Simulation summary

## tetragonal TaCo2Al intermetallic (P4/mmm), (110) facet, film thickness 5.9 Å
r²SCAN results
density of states within about 0.2 eV of the Fermi level: 0.743 states/eV per atom

## tetragonal hafnium tantalum carbide (Hf2TaC3) (I4/mmm), (001) facet, film thickness 6.8 Å
PBE results
density of states within about 0.2 eV of the Fermi level: 0.239 states/eV per atom

## tetragonal hafnium nickel silicide (HfNi2Si2) (I4/mmm)
RPBE results
density of states within about 0.2 eV of the Fermi level: 0.527 states/eV per atom

## rosiaite-type calcium metaantimonate, substitutional N on the O site (N(O)), doped with 4.17% nitrogen
LDA results
calculated gap between filled and empty levels: 1.028 eV

## monoclinic Hf3S5Se (Cm), free-standing 2D crystal, 2L
HSE06@PBE results
calculated band gap: 1.74 eV
experiment: bulk Hf3S5Se (alloy, P-3m1): band gap = 1.73 eV (300 K, optical absorption edge)

## L12 Pd3Fe
PBE results
mean Fermi velocity: 2.941 10⁵ m/s
spin polarisation near the Fermi level: -50.33 %
largest spin moment on one atom: 3.292 μB
experiment: ordered moment = 2.86 μB (for Fe, ordered alloy, neutron diffraction)

## GeSi5 (P3m1), (11-20) surface, 7.8 Å film, hydrogen-capped
WC results
calculated band gap: 1.11 eV

## rhombohedral Ge3Si (R3m)
r²SCAN results
formation energy: 0.01 eV/atom

## ZnSnBi2 (R3m), (11-20) surface, 6.9 Å film
PBE+D3(BJ) results
work function: 4.30 eV

## Mg6S2Se3Te (P3m1), Cl substituting for Se (site 1 of 3), 1 in 12
PBEsol results
remark: doubtful: the moment doesn't fit the electron count, so bands are partly filled on this k-mesh
calculated widest gap near the Fermi level: 1.139 eV
calculated gap between filled and empty levels: 0.000 eV

## γ-P3N5 (Imm2), (100) surface, 3.9 Å film
HSE06 results
electron affinity: 4.69 eV

## GaS, sheet
HSE03 results
electron affinity: 3.62 eV

## CdTeMoO6 (P-421m), sheet, 1 layer
LDA results
calculated band gap: 3.17 eV
experiment: bulk CdTeMoO6 (tetragonal, P-421m): band gap = 3.59 eV

## rhombohedral Sn3Se5S (R3), free-standing 2D crystal, number of layers: 1
r2SCAN+D3(BJ) results
remark: doubtful: it includes the strain energy of another functional's geometry
formation energy: -0.40 eV/atom

## ZrO2 (P42/nmc), (100) surface, 9.0 Å film
PBE results
ionization potential: 4.99 eV

## B2 ScAg, substitutional Au on the Ag site (Au(Ag)), 1 out of 16
PBEsol results
density of states within about 0.4 eV of the Fermi level: 1.010 states/eV per atom

## tetragonal sodium aluminum silicide (NaAlSi) (P4/nmm), (100) facet, film thickness 8.1 Å
r²SCAN results
calculated smallest direct gap: 0.369 eV

## trigonal NiAgIn intermetallic (P3m1), (11-20) facet, film thickness 4.4 Å
r²SCAN results
density of states within about 0.2 eV of the Fermi level: 0.607 states/eV per atom

## tetragonal indium gallium aluminum nitride (InGaAl2N4) (I-4), (100) facet, film thickness 11.3 Å
r2SCAN+D3(BJ) results
electron affinity: 4.42 eV

## rhombohedral scandium aluminum nitride (ScAl5N6) (R3)
r²SCAN results
lattice constant a: 5.528 Å
lattice constant c: 14.91 Å

## AuGa intermetallic, (001)-cut slab, thickness of about 13 Å, with substitution of the outermost Ga by Al
LDA results
work function: 4.35 eV

## cubic yttrium dodecaboride (YB12) (Fm-3m), (001) facet, film thickness 7.5 Å
PBE results
surface energy: 3.73 J/m2

## rhombohedral HfNbCN(11-20) (R3m), film thickness 7.9 Å
LDA results
remark: doubtful
density of states within about 0.2 eV of the Fermi level: 0.432 states/eV per atom

## orthorhombic SbI4 (Imma)
PBEsol+D3(BJ) results
remark: doubtful
density of states within about 0.4 eV of the Fermi level: 0.695 states/eV per atom